Sr2SnO4 (strontium orthostannate) [P4_2/ncm, no. 138], S at the O position (site 1 of 3), 1 out of 16 by HSE → computed widest gap near the Fermi level 3.581 eV, computed gap between filled and empty levels 3.581 eV [lab value: undoped Sr2SnO4 (Cmce): optical gap = 4.6 eV (roughly, at an unstated temperature, by optical absorption)]
Sc2Se3 (scandium(III) selenide) [Fddd, no. 70], (001) facet, 11.4 Å thick layer by HSE → surface energy 0.4 J/m²
Y4Mn3Re3Ni2Si8 [I-42m, no. 121] by SevenNet-l3i5 (machine-learned potential) → shear modulus (Hill average) 52.66 GPa, Young's modulus (Hill average) 140.0 GPa, highest zone-centre vibration of the computed cell 405.3 cm⁻¹, energy of mixing from Y2Mn3NiSi4 and Y2Re3NiSi4 in the P-4m2 structure 4.805 meV/atom, Poisson's ratio (Hill average) 0.329, longitudinal speed of sound in a polycrystal 5.343 km/s
CsMnO6At [P312, no. 149] by revM06 → computed gap between filled and empty levels 4.064 eV, largest spin moment on one atom 3.088 μB
InAlTe3 [Cc, no. 9], Ge at the Al position, 1 out of 6 by HSE → computed widest gap near the Fermi level 0.642 eV, computed gap between filled and empty levels 0.000 eV
LaRhSi3 [I4mm, no. 107] by r²SCAN → lattice constant a 4.272 Å, lattice constant c 9.857 Å [lab value: a = 4.269, c = 9.829 Å (BaNiSn3 type, powder x-ray diffraction)]
V6CrOsRu4 [Immm] by PET-OMat-S (machine-learned potential) → volume 13 Å³ per atom
Pt3NiAl5 [P3m1] by LDA (VWN) → density of states within about 0.4 eV of the Fermi level 0.527 states/eV per atom
Hf3SSeTe4 [P3m1, no. 156], neutral Te monovacancy (site 3 of 4), relative to the pure elements, supercell of 36 atoms by OFR2 (remark: doubtful: it includes the strain energy of another functional's geometry) → defect formation energy 3.3 eV
Ni5GeSi [P4/mmm, no. 123], In at the Ge position, 1 out of 4 by r²SCAN → substitution energy 0.9 eV
LiLuF4 (lithium lutetium fluoride) [I4_1/a, no. 88], (101) facet, 9.2 Å thick layer by WC → ionization potential 7.9 eV
CaO2 (calcium peroxide) [Immm, no. 71] by GGA-PBEsol → computed smallest direct gap 2.462 eV
SrNi2Zn3 [P6/mmm, no. 191], Mn at the Ni position, 1 out of 12 by HSE → density of states within about 0.4 eV of the Fermi level 0.401 states/eV per atom, spin polarisation near the Fermi level -4.34 %, net spin moment of the cell 3.877 μB, largest spin moment on one atom 4.379 μB
TiCuAl [P-6m2], neutral Al-on-Cu antisite, 36-atom cell by SOGGA11 → density of states within about 0.4 eV of the Fermi level 0.722 states/eV per atom
KMnSb (100) [P4/nmm, no. 129], 4.5 Å thick layer by PBEsol+DMFT (remark: not the ground state) → largest lasting moment of a d shell in the paramagnet 3.881 μB, largest instantaneous moment of a d shell 3.969 μB
Ti5GeSb2 (101) [I4/mcm, no. 140], 4.6 Å thick layer by BEEF-vdW → work function 4.4 eV
La5Lu3Si8O28 [P1, no. 1] by r2SCAN+D3(BJ)-ATM (remark: doubtful: it includes the strain energy of another functional's geometry) → energy of mixing from Lu2Si2O7 and La2Si2O7 in the P43212 structure 19.91 meV/atom
Ca3Bi2Sb [P63/mcm], (10-10) surface, 21.5 Å film by r²SCAN (remark: doubtful) → surface energy 0.5 J/m²
ordered Zr0.75Ti0.25Se2 [R-3m, no. 166], vanadium at the Zr position, 1 out of 6 by rVV10 → substitution energy 2.4 eV
ordered AuAsSe0.75S0.25 [P1, no. 1] by rev-vdW-DF2 → volume 23 Å³ per atom
Au3GeSb (010) [P-1, no. 2], 18.7 Å thick layer by r²SCAN (remark: doubtful) → surface energy 0.4 J/m²
V4AlSe8 [F-43m, no. 216], neutral B in an interstitial position, 26 atoms/cell by TASK → density of states within about 0.4 eV of the Fermi level 0.340 states/eV per atom, spin polarisation near the Fermi level 99.16 %, net spin moment of the cell 17 μB, largest spin moment on one atom 2.376 μB
Pt3Pd2Zn4 [P-3m1], neutral Zn vacancy (next to 3 Pd, 4 Pt and 1 Zn), 36-atom cell by r2SCAN+SOC → density of states within about 0.4 eV of the Fermi level 0.342 states/eV per atom
CoPtNi2 [I4/mmm, no. 139] by PBEsol+DMFT → largest lasting moment of a d shell in the paramagnet 1.291 μB, largest instantaneous moment of a d shell 1.775 μB, mass enhancement of the quasiparticles 2.500
Ti3Ta (100) [Imm2, no. 44], 8.4 Å thick layer by r²SCAN → mean distance to the nearest neighbour 2.727 Å, distance between the film's outermost nuclei 7.250 Å, shortest distance between two atoms 2.655 Å
UMoC2 [Pnma, no. 62] by MACE-MPA-0 (machine-learned potential) → volume 13 Å³ per atom [lab value: volume = 12.54 Å³/atom (diffraction)]
Ti2CoPd [P4/mmm], (110) surface, 5.9 Å film by r²SCAN (remark: doubtful) → density of states within about 0.2 eV of the Fermi level 0.796 states/eV per atom, spin polarisation near the Fermi level 14.22 %, largest spin moment on one atom 1.431 μB
Y3CuZn2 [P4/mmm, no. 123] by HSE12 → computed band gap 0.0 eV
half-Heusler TiIrAs [F-43m, no. 216] by GW (G₀W₀@r2SCAN) → computed widest gap near the Fermi level 0.938 eV, computed gap between filled and empty levels 0.938 eV
Ta3NbV [C2/m] by HSE12s → density of states within about 0.2 eV of the Fermi level 1.221 states/eV per atom
CoNi3Al4 [Pmmm], Sn substituting for Al (next to 4 Co and 4 Ni), 1 in 16 by GGA-PBEsol → lattice constant a 2.853 Å, lattice constant b 4.074 Å, lattice constant c 8.154 Å, mean distance from the doped site to its 8 nearest neighbours 2.538 Å, change in volume per atom 2.021 %
La3Al2Ge4 [C2/m, no. 12] by r²SCAN → density 6.037 g/cm³, mean distance to the nearest neighbour 2.739 Å, lattice constant a 11.73 Å, lattice constant b 4.278 Å, lattice constant c 8.980 Å, β of the conventional cell 111.7 °